compound & symmetry & system & method & remark & calculated band gap [eV] & experiment \\
\hline
SrSc2HfO6 & P4/mmm & - & DFT-HSE06 & - & 2.97 & - \\
Co2NiAl5 & R-3m & at 4.5 GPa & PBEsol+DMFT & - & 0.00 & - \\
Cu3 Mo1 Te4 & P$\bar{4}$3m & - & BLYP & - & 0.00 & - \\
Cd1 Li2 Te2 & P2$_1$/m & - & GW (G0W0 from HSE06) & - & 1.74 & - \\
Ac1 Co1 O6 Ru1 & P312 & biaxially strained by -3% in the (10$\bar{1}$0) plane & DFT-r2SCAN & - & 0.00 & - \\
Au3 C6 K1 N6 Pd1 & P312 & - & DFT-PBEsol & doubtful: a missing or small moment may come from starting with too little spin, or none & 0.00 & - \\
ordered W$_{0.625}$Mo$_{0.375}$ & P4/mmm & - & r²SCAN+SOC & - & 0.00 & - \\
Ag2 Ge1 Hg1 S4 & I$\bar{4}$2m & - & DFT (LDA) & doubtful: the gap is so narrow that the bands may be crossed or inverted & 0.03 & - \\
Al1 Co1 Ni1 Ti1 & P4$_2$/mmc & - & PBEsol+SOC & - & 0.00 & - \\
Al3 Cu2 & P$\bar{3}$m1 & biaxially strained by +0.8% in the (10$\bar{1}$0) plane & r²SCAN+D3(BJ) & - & 0.00 & - \\
La1 O3 Y1 & Imma & - & DD-r²SCANH & - & 6.08 & - \\
MgCdHg2S4 & P4mm & - & LAK & - & 0.00 & - \\
Fe2 Mg2 O1 Te3 & P$\bar{4}$m2 & magnetic configuration: parallel & DFT-HSE06 & - & 0.00 & - \\
tetragonal scheelite BiVO$_4$ & - & biaxially strained by -0.8% in the (001) plane & DSH & - & 4.03 & - \\
Al3 Au2 Ga1 Mn2 Rh4 Ti4 & Fmm2 & -1.5% strain applied along the [010] axis & HSEsol & - & 0.00 & - \\
Hf1 S3 & Cmcm & - & N12-SX & - & 1.86 & Hf1 S3 (P21/m): band gap 1.95 eV \\
Ca1 In2 Te4 & I422 & - & SCAN & - & 0.97 & - \\
Cu5 Mo1 & Cmmm & in the unit cell of MoIr$_5$ & DFT-PBEsol & - & 0.00 & - \\
C$_6$H$_{14}$N$_4$O$_4$Se$_2$ & P$\bar{1}$ & - & HSE06+D3(BJ) & - & 3.23 & - \\
C1 O2 & P4$_2$/mnm & - & r²SCAN-L & - & 6.88 & - \\
3R-MoSe$_2$ & - & - & HISS & - & 1.47 & MoSe2 (R3m): optical gap 1.54 eV (nanostructure, 1 layer, photoluminescence) \\
C$_8$H$_{26}$Al$_2$N$_4$ & P$\bar{1}$ & - & DFT-HSE06 & - & 4.99 & - \\
GeSc2Se2Te2 & R-3m & - & WC & - & 0.00 & - \\
Cl2 Ge1 La2 & R$\bar{3}$m & (0001) plane strained biaxially by +2.4%, remaining dimensions unchanged & HSE06+D3 & - & 0.95 & - \\